Simulation summary

Co<sub>3</sub>Ti [#225] by r2SCAN → cell volume per atom 12 Å3/atom [measured: Co3Ti (Pm-3m): volume 11.38 Å³/atom (diffraction)]